At the r²SCAN level, Ba₂DyReO₆ in Fm3̄m, no. 225 shows a volume of 14.7 Å³ per atom.

At the r²SCAN level, Au2Pb in Fd-3m shows a volume of 21.7 Å³ per atom. Experiment gives Au2Pb (Fd-3m) a volume of 20.75 Å³/atom (diffraction).

At the r2SCAN+U level, V₆O₇F₅ in P1, no. 1 shows a volume of 10.8 Å³ per atom.

According to r²SCAN, Er₂FeGa₈ in P4/mmm, no. 123 has a volume of 17.6 Å³ per atom.

According to r2SCAN+U, Bi₂MgCoO₆ in P2₁/c, no. 14 has a volume of 11.3 Å³ per atom.

At the r2SCAN+rVV10 level, C₁₅H₁₃N₃ in P1̄, no. 2 shows a volume of 9.3 Å³ per atom.

According to r²SCAN, Sr₂Cu₂Zn₃ in C2/m, no. 12 has a volume of 21.0 Å³ per atom.

At the r²SCAN level, Mg₃Ga₅ in Cmcm, no. 63 shows a volume of 19.0 Å³ per atom.

According to r²SCAN, Sc₃Mg₂ in P4/mmm, no. 123 has a volume of 23.7 Å³ per atom.

At the r²SCAN level, Zr₃Mn₂Au in P4/mmm, no. 123 shows a volume of 19.3 Å³ per atom.

According to r²SCAN, Y4NiIr3 in Pmmm has a volume of 19.8 Å³ per atom.

According to r²SCAN, VNi₆Rh₂ in C2/m, no. 12 has a volume of 11.5 Å³ per atom.

According to r²SCAN, K₂Zr₂O₅ in Pnna, no. 52 has a volume of 15.3 Å³ per atom. In experiments on K2Zr2O5 (Pnna), the volume is 15.36 Å³/atom (diffraction).

According to r²SCAN, ScAlGe2 in P4/mmm has a volume of 17.5 Å³ per atom.

According to r²SCAN, Tb₁₁Pd₄In₉ in Cmmm, no. 65 has a volume of 24.6 Å³ per atom.

According to r²SCAN, HfTa5Mo6 in Immm has a volume of 16.9 Å³ per atom.

According to r²SCAN, CePt₂In₇ in I4/mmm, no. 139 has a volume of 23.4 Å³ per atom.

At the r²SCAN level, Ca₂MgScSe₄ in P2/m, no. 10 shows a volume of 23.0 Å³ per atom.

According to r²SCAN, CaMgPd5P2 in P4/mmm has a volume of 15.8 Å³ per atom.

According to r²SCAN, SrHgF₅ in C2/c, no. 15 has a volume of 18.9 Å³ per atom.

According to r2SCAN+rVV10, SrPtCl₆ in C2/c, no. 15 has a volume of 24.9 Å³ per atom.

According to r²SCAN, Ba₂Ni in P4₂/mnm, no. 136 has a volume of 41.5 Å³ per atom.

At the r2SCAN+rVV10 level, C₇H₁₂ClNO₃S in P1̄, no. 2 shows a volume of 9.7 Å³ per atom.

At the r²SCAN level, Nd5Ir2 in C2/c shows a volume of 28.9 Å³ per atom.

At the r²SCAN level, NiIr₄ in I4/m, no. 87 shows a volume of 13.6 Å³ per atom.

According to r²SCAN, TaAl₁₀ in Fd3̄m, no. 227 has a volume of 17.7 Å³ per atom.

At the r²SCAN level, Sc₄CoCu₂Al in R3̄m, no. 166 shows a volume of 17.2 Å³ per atom.

According to r²SCAN, Ba₂CaV₂O₈ in R3̄m, no. 166 has a volume of 15.1 Å³ per atom.

According to r²SCAN, Li₂AgPbF₈ in Cmmm, no. 65 has a volume of 12.7 Å³ per atom.

According to r²SCAN, CoAl₂ in Fd3̄m, no. 227 has a volume of 13.0 Å³ per atom.

At the r²SCAN level, RbTlCr₂O₈ in P3̄, no. 147 shows a volume of 16.4 Å³ per atom.

According to r²SCAN, V₃PtBe₈ in P3m1, no. 156 has a volume of 9.7 Å³ per atom.